Computed values

hybrid DFT (HSE06) gives CaMgGe [P4/nmm, tetragonal] a volume per atom of 23.8 Å3/atom.
PET-OMat-S (machine-learned potential) gives HfRuCoP₂ [I4̄m2, tetragonal] a single-crystal elastic constant C44 of 53.53 GPa, a Poisson's ratio (Voigt–Reuss–Hill average) of 0.348, a longitudinal acoustic velocity (polycrystalline average) of 5.517 km/s, a polycrystalline shear wave velocity of 2.664 km/s and a Debye temperature (elastic) of 373.1 K.
hybrid DFT (HSE06) gives BaPdCdGa [R3m] (+1% uniaxial strain along [0001]) a D(E) averaged from about 0.2 eV below to about 0.2 eV above E_F of 0.478 states/eV per atom, a mean Fermi velocity ⟨v_F⟩ of 6.181 10⁵ m/s, an energy difference ΔE with respect to the unstrained lattice of 0.465 meV/atom and a tension-positive uniaxial stress of 0.493 GPa.
SevenNet-l3i5 (machine-learned potential) gives PtPb3SeTe3 [R3m] (remark: doubtful: it relaxed to a cell whose proportions differ from the given one's by over 8%) a G_VRH of 18.87 GPa, a VRH-averaged elastic modulus E of 50.04 GPa, a single-crystal elastic constant C11 of 74.19 GPa, a single-crystal elastic constant C12 of 31.72 GPa, a single-crystal elastic constant C13 of 38.87 GPa and a single-crystal elastic constant C33 of 63.00 GPa.
hybrid DFT (HSE06) gives PtTe [R3m, rhombohedral] a volume per atom of 22.2 Å3/atom. Experiment gives PtTe (P63/mmc) a volume of 19.93 Å³/atom (diffraction).
DFT-PBEsol gives Hf₂ZrTi₃N₆ [C2/m, monoclinic] (remark: without LO-TO splitting) a highest-frequency Γ mode without LO–TO splitting of 561 1/cm.
TM gives SrSn₂Te₃ [P3̄m1, trigonal] a volume per atom of 33.3 Å3/atom.
hybrid DFT (HSE06) predicts that HgF₂ [Pnma, orthorhombic] (uniaxially strained by +3% along [100]) (remark: without LO-TO splitting) has a highest-frequency Γ mode without LO–TO splitting of 375 1/cm.
sX-LDA predicts that Li₂SrTiO₄ [I4̄2m, tetragonal] (using the Li₂BaTiO₄ cell parameters) has a calculated minimum direct energy gap of 6.621 eV.
hybrid DFT (HSE06) predicts that Hg₄Se₃Te [R3̄m, rhombohedral] (remark: doubtful) has a D(E) averaged from about 0.2 eV below to about 0.2 eV above E_F of 0.386 states/eV per atom.
DFT (r2SCAN) gives D022 VNi₃ (biaxial ε_∥ = -1.5%, (001) plane) a unit cell dimension a of 3.438 Å, a lattice parameter c of 7.247 Å, a density of 8.803 g/cm3, a mean nearest-neighbour distance of 2.431 Å, a shortest Ni–neighbor distance in the first coordination shell of 2.431 Å and a maximum first-shell Ni–neighbour separation r_max of 2.497 Å. When unstrained VNi3 (I4/mmm) is measured, a = 3.543, c = 7.221 Å.
DFT (r2SCAN) predicts that Ba₂GaSi₅In₂ [Amm2, orthorhombic] (remark: doubtful: it includes the strain energy of another functional's geometry) has an energy of mixing ΔE_mix (reference states: BaGa₃In and BaSi₃In, both in space group I4mm) of 8.376 meV/atom.
DFT-PBEsol predicts that Ga₄PAsSb₂ [Pmm2, orthorhombic] (uniaxially strained by +1.5% along [010]) has a volume per atom of 25.0 Å3/atom.
DFT-PBEsol predicts that YCrO3 [R-3c] (on the lattice of LaCrO3) has a highest spin moment of any atom of 2.355 Bohr magnetons. Experiment gives unstrained YCrO3 (Pnma) an ordered moment of 2.96 μB (for Cr, 4.2 K).
DFT-PBEsol gives K₂CaCd₂Te₄ [C2/m, monoclinic] (remark: doubtful) a static dielectric constant of 12.4.
DFT-PBEsol gives Cd₂Sn₂P₃Sb [C2, monoclinic] (remark: doubtful: the gap is so narrow that the bands may be crossed or inverted) a calculated VBM–CBM gap of 0.07 eV.
hybrid DFT (HSE06) gives GaAlSb₂ [P4̄m2, tetragonal] a calculated minimum direct energy gap of 1.191 eV.
DFT (r2SCAN) predicts that Sr₃Hf₂PbO₉ [P3̄m1, trigonal] has a lowest optical-branch frequency at the BZ center (negative for an imaginary mode) of -140.4 1/cm, a relative permittivity ε_r (electronic contribution, averaged over directions) of 4.209, a long-wavelength refractive index n_∞ averaged over polarisation directions of 2.051 and a n_e − n_o of -0.002.
r2SCAN+D3(BJ)-ATM predicts that BaLu₂Se₄ [Fd3̄m, cubic] has a static dielectric constant of 12.5.
r2SCAN+D3(BJ) predicts that Zr2SSe2Te [Pm] has a unit cell dimension a of 6.396 Å, a unit cell dimension b of 3.804 Å, a lattice parameter c of 6.583 Å, a density of 5.186 g/cm3, a mean nearest-neighbour distance of 2.657 Å and an average distance from Zr to its 6 nearest neighbors of 2.712 Å.
DFT-PBEsol predicts that HfZrTa₂N₂ [Imma, orthorhombic] has a volume per atom of 14.0 Å3/atom.
BEEF-vdW predicts that InGaAl₂Sb₃As [Cm, monoclinic] has a bulk modulus B of 46 GPa.
hybrid DFT (HSE06) gives K2CaIBr3 [Cm] (+2% uniaxial strain along [010]) a calculated VBM–CBM gap of 4.67 eV.
MACE-MPA-0 (machine-learned potential) gives Au₂CuSbSe₄ [I4̄2m, tetragonal] (1.5 GPa) a volume per atom of 25.7 Å3/atom.